α-quartz GeO2: calculated and measured properties

### C11
| source | value | notes |
|---|---|---|
| PBEsol | 55.71 GPa | calculated |
| MACE-MPA-0 (machine-learned potential) | 62.83 GPa | calculated |
| PBE | 58.95 GPa | calculated |
| PET-MAD-S 1.6 (machine-learned potential) | 58.18 GPa | calculated |
| WC | 55.2 GPa | calculated |
| rigid-ion Morse (force field) | 49.29 GPa | calculated |
| PBE+D3(BJ) | 66.53 GPa | calculated |
| PET-OMat-S (machine-learned potential) | 60.79 GPa | calculated |
| r2SCAN | 62.36 GPa | calculated |
| lab | 64 GPa | single crystal, Brillouin scattering |
| lab | 68.1 GPa | single crystal, Brillouin scattering |

### Highest zone-center phonon (calculated without LO-TO splitting)
| source | value | notes |
|---|---|---|
| MACE-MPA-0 (machine-learned potential) | 851.1 cm⁻¹ | calculated |
| rigid-ion Morse (force field) | 1041 cm⁻¹ | calculated |
| r2SCAN | 944 cm⁻¹ | calculated |
| WC | 847 cm⁻¹ | calculated |
| PBEsol | 902.2 cm⁻¹ | calculated |
| B3LYP | 952 cm⁻¹ | calculated |
| PBE | 882.4 cm⁻¹ | calculated |
| PET-OMAD-S (machine-learned potential) | 897.9 cm⁻¹ | calculated |
| HSE06 | 971.4 cm⁻¹ | calculated |
| r2SCAN+D3(BJ) | 942.7 cm⁻¹ | calculated |
| SG4 | 908 cm⁻¹ | calculated |
| LDA | 914.3 cm⁻¹ | calculated |
| SevenNet-l3i5+D3(BJ) (machine-learned potential) | 879.5 cm⁻¹ | calculated |
| PET-MAD-S 1.6 (machine-learned potential) | 932.2 cm⁻¹ | calculated |
| lab | 960 cm⁻¹ | Raman |

### Cohesive energy
| source | value | notes |
|---|---|---|
| PBE | 4.91 eV/atom | calculated |
| diffusion Monte Carlo, on the r2SCAN structure | 5.07 eV/atom | calculated |
| the RPA on formation and cohesion (on r2SCAN's orbitals) | 4.76 eV/atom | calculated |
| AFQMC, on the r2SCAN structure | 4.99 eV/atom | calculated |
| r2SCAN+rVV10 | 5.05 eV/atom | calculated |
| AFQMC on cohesion (with the RPA's size correction) | 4.99 eV/atom | calculated |
| RPA, on the r2SCAN structure | 4.76 eV/atom | calculated |
| r2SCAN | 4.95 eV/atom | calculated |
| lab | 4.9094 eV per atom | hexagonal, 0 K |